Q: What does DFT-PBEsol give for Y3Sc2InN6 (Cm)?
A: The lattice constant a is 17.14 Å, the lattice constant b is 3.332 Å, the lattice constant c is 5.789 Å, the density is 5.920 g/cm³, the mean distance to the nearest neighbour is 2.304 Å and the β of the conventional cell is 109.5 °.

Task: estimate the DFT-PBEsol result for Ir3Co5 (Fmm2).
Answer: lattice constant a 5.199 Å, lattice constant b 8.298 Å, lattice constant c 8.853 Å, density 15.15 g/cm³, mean distance to the nearest neighbour 2.518 Å and shortest distance from Ir to its first shell of neighbours 2.502 Å

Task: estimate the DFT-PBEsol result for Cs2PdI6 (I4/mmm) (+0.5% biaxial strain in the (001) plane).
Answer: lattice constant a 8.910 Å, lattice constant c 8.960 Å, density 5.293 g/cm³, mean distance to the nearest neighbour 2.972 Å, shortest distance from I to its first shell of neighbours 2.631 Å and longest distance from I to its first shell of neighbours 3.031 Å
In experiments on unstrained Cs2PdI6 (I4/mmm), a = 8.987, c = 9.24 Å (single crystal, single-crystal X-ray diffraction).

Q: What does DFT-PBEsol give for GaB3N2P2 (P3m1)?
A: The lattice constant a is 3.046 Å, the lattice constant c is 10.11 Å, the density is 3.929 g/cm³ and the mean distance to the nearest neighbour is 1.799 Å.

Task: estimate the DFT-PBEsol result for a freestanding sheet of HfZrSe4.
Answer: lattice constant a 3.723 Å, lattice constant b 6.449 Å, mean distance to the nearest neighbour 2.658 Å and height between the outermost atoms 3.158 Å

Q: What does rev-vdW-DF2 give for Pt3SeS5 (P3m1) (under biaxial strain of -1.5% in the (0001) plane)?
A: The lattice constant a is 3.562 Å, the lattice constant c is 15.26 Å, the density is 8.169 g/cm³, the mean distance to the nearest neighbour is 2.411 Å, the shortest distance from Pt to its first shell of neighbours is 2.398 Å and the longest distance from Pt to its first shell of neighbours is 2.490 Å.

Q: What does r2SCAN+D3(BJ) give for AlB3N4 (C2/m)?
A: The lattice constant a is 27.03 Å, the lattice constant b is 2.613 Å, the lattice constant c is 4.455 Å, the density is 2.448 g/cm³, the mean distance to the nearest neighbour is 1.492 Å and the β of the conventional cell is 95.40 °.

Q: What does DFT-PBEsol give for tetragonal perovskite sodium tantalum oxide?
A: The lattice constant a is 5.491 Å, the lattice constant c is 3.958 Å, the density is 7.012 g/cm³ and the mean distance to the nearest neighbour is 2.086 Å.
Experimentally, it has a = 5.508, c = 3.882 Å (tetragonal perovskite, powder, sol-gel, 50 nm crystallites, X-ray diffraction). Experimentally, NaTaO3 (perovskite type, Pnma) has a density of 7.119 g/cm³ (X-ray cell volume).

Task: estimate the DFT-PBEsol result for Pt4Pd (C2/m) (under biaxial strain of -1% in the (001) plane).
Answer: lattice constant a 9.078 Å, lattice constant b 2.736 Å, lattice constant c 6.805 Å, density 19.87 g/cm³, mean distance to the nearest neighbour 2.733 Å and shortest distance from Pt to its first shell of neighbours 2.731 Å

Task: estimate the DFT-PBEsol result for Cr3MnGaAl (P4mm).
Answer: lattice constant a 2.891 Å, lattice constant c 8.546 Å, density 7.152 g/cm³ and mean distance to the nearest neighbour 2.418 Å

Task: estimate the r2SCAN+D3(BJ) result for In2SeS (P3m1).
Answer: lattice constant a 3.945 Å, lattice constant c 33.28 Å, density 5.044 g/cm³ and mean distance to the nearest neighbour 2.583 Å

Q: What does DFT-PBEsol give for CoNi3Al4 (R-3m) (under biaxial strain of +3% in the (0001) plane)?
A: The lattice constant a is 4.155 Å, the lattice constant c is 19.54 Å, the density is 5.847 g/cm³, the mean distance to the nearest neighbour is 2.428 Å, the shortest distance from Co to its first shell of neighbours is 2.436 Å and the longest distance from Co to its first shell of neighbours is 2.531 Å.